Computed values

GGA-PBEsol predicts that GaAl3N3As (P3m1) has a formation energy of -0.7 eV/atom.
GGA-PBEsol predicts that Y2ZnGa3 (P3m1) has a V/N of 19 Å³ per atom.
r²SCAN gives YLuCo4Ge4 (Cmmm) a DOS near E_F (about ±0.4 eV) of 0.580 states/eV per atom, a highest phonon frequency at q = 0 for the cell used in the calculation of 315.6 cm^-1 and a mixing energy relative to YCo2Ge2 and LuCo2Ge2 in the I4/mmm structure of 1.578 meV/atom.
r²SCAN gives CdSnSiO5 (C2/c) (-2.4% uniaxial strain along [001], other dimensions held) a frequency of the lowest Γ-point optical mode (negative values denote imaginary frequencies) of 25.99 cm^-1, a one-third of the trace of the high-frequency dielectric tensor of 3.488 and an isotropically averaged refractive index n(λ → ∞) of 1.867.
r²SCAN gives MgCd2Be2Te5 (I-4m2) a frequency of the lowest Γ-point optical mode (negative values denote imaginary frequencies) of 31.44 cm^-1.
vdW-DF3-opt1 gives ordered HfPtSe3.5Te0.5 (P3m1) a V/N of 23 Å³ per atom.
v2-sregTM gives MnZn3Se4 (P-43m) a net spin moment of 0.6 μB/atom.
r²SCAN predicts that K2CaTa2O7 (I4/mmm) has a density of 5.795 g/cm3, a mean nearest-neighbor separation of 2.135 Å, a cell parameter a of 3.958 Å, a unit-cell parameter c of 21.67 Å and a Ca-site bond length averaged over the 12 nearest neighbours of 2.736 Å.
r²SCAN predicts that CsPb2F5 (I4/mmm) (+1.6% uniaxial strain along [100]) (remark: without LO-TO splitting) has a highest-frequency Γ mode without LO–TO splitting of 313 cm^-1.
PET-OMAD-S (machine-learned potential) predicts that La2PtSn3 (Imm2) has a formation energy of -0.8 eV/atom.
r2SCAN+rVV10 predicts that V2Cr3 (I4/mmm) (+1% biaxial strain in the (110) plane) has a DOS near E_F (about ±0.2 eV) of 0.646 states/eV per atom, an E(ε) − E(0) of 2.540 meV/atom and an average of the two in-plane principal stresses (tension taken as positive) of 3.238 GPa.
PET-OMat-S (machine-learned potential) predicts that IrAgCu2Al4 (P3m1) has a Hill-averaged shear modulus G_H of 45.74 GPa, a Young's modulus E in the Hill approximation of 121.8 GPa, a single-crystal elastic constant C11 of 201.5 GPa, a single-crystal elastic constant C12 of 98.59 GPa, a single-crystal elastic constant C13 of 71.24 GPa and a single-crystal elastic constant C33 of 202.4 GPa.
BEEF-vdW predicts that WReS3Te (P3m1) (+2.25% shear strain between [0001] and [1-100]) has a DOS near E_F (about ±0.2 eV) of 0.385 states/eV per atom, an E(ε) − E(0) of 0.163 meV/atom and a shear stress component of 0.104 GPa.
HSE06 predicts that InScO3 (P63/mmc) has a theoretical E_g of 3.9 eV.
r²SCAN gives Ca3EuSn8 (P-3m1) a V/N of 31 Å³ per atom.
SevenNet-0 (machine-learned potential) gives SrFe2O6 (P-31m) (remark: not the ground state) a V/N of 13 Å³ per atom.
MACE-MPA-0 (machine-learned potential) predicts that ordered Cd0.75Hg0.25BiAs (P3m1) has a Hill-averaged shear modulus G_H of 6.87 GPa, a Young's modulus E in the Hill approximation of 18.99 GPa, a single-crystal elastic constant C11 of 44.05 GPa, a single-crystal elastic constant C12 of 21.85 GPa, a single-crystal elastic constant C13 of 22.14 GPa and a single-crystal elastic constant C33 of 27.35 GPa.
GGA-PBEsol predicts that NbMoCo6 (P4/mmm) has a DOS near E_F (about ±0.2 eV) of 1.025 states/eV per atom, an electron spin polarization in an energy window around E_F of -15.08 %, a Hill-averaged shear modulus G_H of 121.2 GPa, a Young's modulus E in the Hill approximation of 313.8 GPa, a single-crystal elastic constant C11 of 354.8 GPa and a single-crystal elastic constant C12 of 211.2 GPa.
HSE06 predicts that MnO (Cmc21) (-2% biaxial strain in the (001) plane) has a V/N of 13 Å³ per atom. In the lab, unstrained MnO (Fm-3m) shows a volume of 10.97 Å³/atom (diffraction).
GGA-PBEsol predicts that Sr2NbO4 (I4/mmm) has a DOS near E_F (about ±0.2 eV) of 0.399 states/eV per atom.
r²SCAN predicts that Rb2LiRhBr6 (P-3m1) (+1% uniaxial strain along [11-20]) has a frequency of the lowest Γ-point optical mode (negative values denote imaginary frequencies) of 25.98 cm^-1, a one-third of the trace of the high-frequency dielectric tensor of 3.406 and an isotropically averaged refractive index n(λ → ∞) of 1.845.
GGA-PBEsol predicts that Zr6IrPd (I4/mmm) has a frequency of the lowest Γ-point optical mode (negative values denote imaginary frequencies) of 60.74 cm^-1, a phonon-induced electrical resistivity parallel to the basal plane at 300 K of 44.27 μΩ-cm, a phonon-limited resistivity along the c axis at 300 K of 51.40 μΩ-cm, an electron-phonon mass enhancement parameter λ of 0.698 and an average distance an electron travels between collisions at 300 K of 3.314 nm.
HSE06 predicts that wurtzite ZnO (P63mc) (+1.8% shear strain between [1-100] and [11-20]) has a theoretical E_g^dir of 2.473 eV. In experiments on unstrained ZnO (P63mc), the band gap is 3.37 eV (powder, 10 K, photoluminescence).
LDA gives KTaO3 (Pm-3m) (+3.6% shear strain between [001] and [110]) a one-third of the trace of the high-frequency dielectric tensor of 5.536 and an isotropically averaged refractive index n(λ → ∞) of 2.353. Experiment gives unstrained KTaO3 (Pm-3m) an electronic permittivity of 4.592 and a refractive index of 2.152 (single crystal, refractive index at 1539 nm).